Simulation summary

Within HSE06 hybrid DFT, Sr$_{3}$(AsO$_{4}$)$_{2}$ (#166) is found to have a theoretical band gap E$_{g}$ of 6.15 eV.
UNa2F6 (P4/nmm, No. 129) was studied in r2SCAN+U (remark: the magnetic order is undecided), where its max. atomic moment equals 1.68 μ_B, its μ_0M_s equals 0.00 T and its energy change from FM to the most stable non-FM ordering equals 0.0 meV per magnetic atom.
Zn$_{2}$Ni$_{3}$AlO$_{8}$ (#2) was studied in r2SCAN+U, where its ΔH$_{f}$ equals -1.66 eV/atom.
BaAl(BO$_{3}$)F$_{2}$ (#176) was studied in r2SCAN meta-GGA, where its ΔH$_{f}$ equals -3.45 eV/atom.
Within r2SCAN meta-GGA, Th2C (Pmmn) is found to have a mean atomic volume of 24.0 Å^3/atom.
Within r2SCAN meta-GGA, Mn4Ni3Be5 (P-6m2) is found to have a ΔH$_{f}$ of -0.18 eV/atom.
Within r2SCAN+rVV10, PbCdSe2 (P3m1) (no spin) is found to have a ΔH$_{f}$ of -0.65 eV/atom.
Within HSE06+D3, LiAuS (Cmme) is found to have a mean atomic volume of 17.7 Å^3/atom. Measurements on LiAuS (Fddd) find a volume of 18.69 Å³/atom (153 K, diffraction).
Within r2SCAN meta-GGA, W2Co2SiP (Cmcm) is found to have a magnetic moment of 0.00 μB/atom.
Within HSE06 hybrid DFT, SrLaCuO$_{4}$ (#107) is found to have a ΔH$_{f}$ of -2.25 eV/atom.
Within PBEsol+DMFT at 600 K, paramagnetic, wolframite-type FeMoO4 (P2/c) (double counting: following, kelvin: 600) is found to have a theoretical paramagnetic-phase band gap from dynamical mean-field theory of 0.9 eV, a largest PM-state long-lived site magnetic moment along one axis calculated with DMFT of 3.7 μ_B and a highest DMFT-calculated instantaneous local moment along the quantization axis of 3.78 μ_B.
Within r2SCAN+D4, (SO$_{2}$)(SOF$_{2}$) (#1) is found to have a mean atomic volume of 17.5 Å^3/atom.
Within r2SCAN+rVV10, GaSiI$_{3}$ (#11) is found to have a magnetic moment of 0.00 μB/atom.
Within r2SCAN meta-GGA, Rb$_{7}$NaBaCu (#164) is found to have a volumetric mass density of 1.87 g/cm^3, a decomposition energy ΔE$_{d}$ (compound minus competing phases) of 38 meV atom⁻¹, an atomisation energy per atom of 1.19 eV/atom and a N(E$_{F}$) of 0.76 per eV per atom.
Within r2SCAN meta-GGA, NaLi$_{2}$AgO$_{2}$ (#72) is found to have a magnetic moment of 0.00 μB/atom.
La$_{2}$Co$_{2}$O$_{5}$ (#46) was studied in HSE06 hybrid DFT, where its ΔH$_{f}$ equals -2.58 eV/atom.
Ag$_{2}$Se (#148) was studied in r2SCAN meta-GGA, where its magnetic moment equals 0.00 μB/atom.
Within HSE06 hybrid DFT, Na$_{2}$LiAl$_{2}$P$_{3}$ (#20) is found to have a theoretical smallest valence-to-conduction band separation at the same k-point of 1.72 eV.
Rb$_{2}$Pd$_{3}$Se$_{4}$ (#69) was studied in HSE06 hybrid DFT, where its theoretical band gap E$_{g}$ equals 1.56 eV.
BaAgSb$_{2}$ (#129) was studied in r2SCAN meta-GGA, where its magnetic moment equals 0.00 μB/atom.
CaRu2 (Fd-3m) was studied in r2SCAN meta-GGA, where its magnetic moment equals 0.63 μB/atom.
V3BrCl5 (P31m) was studied in r2SCAN meta-GGA, where its volumetric mass density equals 3.24 g/cm^3, its decomposition energy ΔE$_{d}$ (compound minus competing phases) equals 3 meV atom⁻¹ and its atomisation energy per atom equals 4.07 eV/atom.
Within GGA-PBE, SrGaSnH (P3m1) is found to have a magnetic moment of 0.00 μB/atom.
Within r2SCAN meta-GGA, YMnAl (#38) is found to have a volumetric mass density of 4.71 g/cm^3, a decomposition energy ΔE$_{d}$ (compound minus competing phases) of 24 meV atom⁻¹, an atomisation energy per atom of 4.01 eV/atom and a N(E$_{F}$) of 0.62 per eV per atom.